Calculated properties

rhombohedral Sn2Te5 (R-3m) was studied in r²SCAN, where its atomic volume equals 32.1 Å^3/atom. LaNiAl6 (P4/mmm) was studied in r²SCAN, where its atomic volume equals 18.6 Å^3/atom. Within r²SCAN, triclinic Mn4Al11 (P-1) is found to have an atomic volume of 14.2 Å^3/atom. As measured, it has a volume of 14.45 Å³/atom (diffraction). trigonal Ba5Ta4O15 (P-3m1) was studied in HSE, where its atomic volume equals 14.3 Å^3/atom. As measured, it has a volume of 14.29 Å³/atom (298 K, diffraction).